Simulation summary

## Y₂Mn₅Co₁₂ (R3̄m)
DFT-r2SCAN results
theoretical density: 7.52 g/cm^3
cohesive energy: 4.32 eV/atom
D(EF): 0.42 per eV per atom

## MgCoGe (P4/nmm)
DFT-PBE results
theoretical density: 5.53 g/cm^3
E_compound − E_competing phases: -72 meV per atom
cohesive energy: 3.70 eV/atom
D(EF): 0.58 per eV per atom

## LuPdZn2 (Cmcm)
DFT-r2SCAN results
volume: 17 A^3/atom

## YAuSi (P6̄m2)
DFT-r2SCAN results
shear modulus: 49 GPa
Young's modulus: 127 GPa

## Mn2C (P-31m)
DFT-r2SCAN results
volume: 10 A^3/atom

## RbGaS2 (C2/c)
r2SCAN+rVV10 results
magnetic moment per atom: 0.0 μB/atom

## Ba₂CrRuO₆ (P6₃mc), transition: Curie
r2SCAN+U fit to orders, Monte Carlo results
Curie temperature TC by total-energy mapping: 562 K

## ilmenite-type magnesium metagermanate, start: r²SCAN
GW (G₀W₀@r2SCAN) results
calculated electronic band gap: 7.0 eV
lab value: MgGeO3 (Pbca): optical gap = 5.68 eV (polycrystal, 295 K, diffuse reflectance)

## Mg₂Au₂Ga (P3̄m1)
DFT-r2SCAN results
magnetic moment per atom: 0.0 μB/atom

## Ca₂Mn₃Nb₂O₁₂ (R3)
DFT-r2SCAN results
remark: the magnetic order is undecided
magnetic moment per atom: 0.1 μB/atom

## ordered Na₀.₅Li₀.₅AlTe₂ (I4̄)
HSEsol results
enthalpy of formation: -0.8 eV/atom

## TiBe₂C₂ (P3̄m1), element: Be
r2SCAN+rVV10, harmonic results
lowest optical phonon frequency ω_opt(Γ) in r2SCAN (< 0 if imaginary): 302 cm⁻¹
largest vibrational wavenumber at the Brillouin-zone centre (r2SCAN, LO shift omitted): 761 cm⁻¹
lowest wavenumber of the cell-doubling phonons calculated with r2SCAN (negative if imaginary): 181 cm⁻¹
r2SCAN most negative phonon frequency (0 if no imaginary modes): 0 cm⁻¹
highest lattice vibrational frequency from the r2SCAN meta-GGA: 814 cm⁻¹
average phonon frequency ⟨ω⟩ calculated with r2SCAN: 547 cm⁻¹

## NaAgF₃ (C2/c)
DFT-r2SCAN results
largest local moment: 0.54 μB
net magnetization: 0.00 T
energy change from FM to the most stable non-FM ordering: -19 meV per magnetic atom

## KAgCuF₄ (I4̄m2)
r2SCAN+rVV10 results
calculated smallest direct band-gap energy Eg,dir: 1.63 eV

## NaFeBO₃ (P6₃/m)
r2SCAN+U results
largest local moment: 3.31 μB
net magnetization: 0.00 T
energy change from FM to the most stable non-FM ordering: -3 meV per magnetic atom

## MnNi2P2 (P-3m1)
r2SCAN+rVV10 results
volume: 13 A^3/atom

## magnesium tin nitride (R3̄m)
DFT-PBE results
volume: 12 A^3/atom

## HgTlSi₅As₃ (P3m1)
r2SCAN+rVV10 results
volume: 24 A^3/atom

## Be₂(BO₃)Cl (R3̄c)
DFT-r2SCAN results
volume: 13 A^3/atom

## sodium bismuth sulfide (C2/c)
G₀W₀@r2SCAN (with r2SCAN's spin-orbit coupling added) results
calculated min. direct gap (G0W0, incl. SOC): 0.68 eV
smallest vertical gap minus band gap by single-shot GW including spin-orbit effects: 0.03 eV

## sodium magnesium fluoride (R3c)
PBE0 results
magnetic moment per atom: 0.0 μB/atom

## Li₄NCl (R3̄m)
r2SCAN+rVV10 results
theoretical density: 1.73 g/cm^3
E_compound − E_competing phases: -7 meV per atom
cohesive energy: 3.13 eV/atom

## Ir₃HgB₂ (P6/mmm)
DFT-r2SCAN results
calculated electronic band gap: 0.0 eV

## SiHBr3·H2O (P1)
rVV10 results
theoretical density: 2.94 g/cm^3